Calculated properties

[rev-vdW-DF2] HBr in I4mm: atomic volume = 24.1 Å^3/atom; vs lab value: HBr (Cmc21): volume 23.36 Å³/atom (diffraction)
[HSE06 hybrid DFT] HfZrIr2Co2Cd2 in P-4m2: atomic volume = 15.9 Å^3/atom
[HSE06 hybrid DFT] W3Si2 in P4/mbm, +1% biaxial strain in the (001) plane: atomic volume = 14.3 Å^3/atom
[PET-OMat-S (machine-learned potential)] Cu2InBi2 in P21/m: atomic volume = 23.4 Å^3/atom